Simulation summary

Q: What does HSE06 give for trigonal RbAgTcF6 [P-31c, No. 163]?
A: The calculated min. direct gap is 4.71 eV.

Task: estimate the HSE06 result for trigonal AcScIrO6 [P312, No. 149].
Answer: calculated min. direct gap 2.21 eV

Task: estimate the HSE06 result for triclinic Ca5Mo2N7 [P-1, No. 2].
Answer: calculated min. direct gap 2.20 eV and calculated electronic band gap Eg with SOC included 2.20 eV

Q: What does HSE06 give for stannite copper cadmium germanium sulfide?
A: The calculated min. direct gap is 1.60 eV and the calculated electronic band gap Eg with SOC included is 1.58 eV.
As measured, Cu2CdGeS4 (orthorhombic wurtzite-like, Pmn21) has a band gap of 2.05 eV (quoted from earlier experiment). As measured, Cu2CdGeS4 (orthorhombic, Pmn21) has a band gap of 2.05 eV.

Task: estimate the HSE06 result for monoclinic In6IBr5 [C2/m, No. 12].
Answer: calculated min. direct gap 1.14 eV, calculated electronic band gap Eg with SOC included 1.12 eV and calculated min. direct gap (incl. SOC) 1.12 eV

Task: estimate the r2SCAN+rVV10 result for rhombohedral NaAtBr2 [R-3m, No. 166].
Answer: calculated min. direct gap 1.08 eV, calculated electronic band gap Eg with SOC included 0.64 eV and calculated min. direct gap (incl. SOC) 0.71 eV

Q: What does HSE06 give for monoclinic ZnNbO3F [C2/m, No. 12]?
A: The calculated min. direct gap is 5.49 eV and the calculated electronic band gap Eg with SOC included is 5.40 eV.

Task: estimate the r2SCAN+U+rVV10 result for AgBiMnCl6 [P-31c].
Answer: calculated min. direct gap 3.25 eV and calculated electronic band gap Eg with SOC included 2.44 eV

Q: What does HSE06 give for triclinic Ni3Co2Sb(PO4)6 [P1, No. 1]?
A: The calculated min. direct gap is 0.44 eV.

Task: estimate the r2SCAN+rVV10 result for triclinic CsTlVS3 [P-1, No. 2].
Answer: calculated min. direct gap 0.92 eV and calculated electronic band gap Eg with SOC included 0.76 eV

Task: estimate the HSE06 result for monoclinic Tl2YAcSe4 [P2/m, No. 10].
Answer: calculated min. direct gap 2.11 eV, calculated electronic band gap Eg with SOC included 1.85 eV and calculated min. direct gap (incl. SOC) 2.02 eV

Task: estimate the HSE06 result for monoclinic Rb3K2TlBr6 [C2/m, No. 12].
Answer: calculated min. direct gap 4.75 eV, calculated electronic band gap Eg with SOC included 4.46 eV and calculated min. direct gap (incl. SOC) 4.46 eV

Q: What does r2SCAN+rVV10 give for UHBr6 [P-1]?
A: The calculated min. direct gap is 1.45 eV and the calculated electronic band gap Eg with SOC included is 1.20 eV.

Task: estimate the r2SCAN+rVV10 result for orthorhombic YCuTe2 [Pnma, No. 62].
Answer: calculated min. direct gap 0.79 eV and calculated electronic band gap Eg with SOC included 0.58 eV
As measured, YCuTe2 (low-temperature trigonal, P-3m1) has a band gap of 0.6 eV (ceramic).

Task: estimate the r²SCAN result for monoclinic NbAsO4 [P21, No. 4].
Answer: calculated min. direct gap 3.27 eV

Task: estimate the GW (G0W0 from r2SCAN) result for CsSb2S4 [P-1].
Answer: calculated min. direct gap 2.54 eV, quasi-particle pole strength at the valence band top 0.75, QP renormalization factor Z_CBM 0.78, calculated electronic band gap Eg with SOC included 2.12 eV and calculated min. direct gap (incl. SOC) 2.52 eV
Measurements on it find a band gap of 2.05 eV (experimental gap quoted from McCarthy and Kanatzidis).